Computed values

compound & space group & experiment & method & V/N [Å3/atom] \\
\hline
CdBeSSe & Pmn21, #31 & - & r2SCAN & 21 \\
NiAs-type niobium(II) sulfide & P63/mmc, #194 & volume 15.42 Å³/atom (diffraction) & HSEsol & 15 \\
Cs2KAu3Br6 & C2/m & - & r2SCAN & 52 \\
ordered ZrS0.5Se1.5 & P-1, #2 & - & rVV10 & 26 \\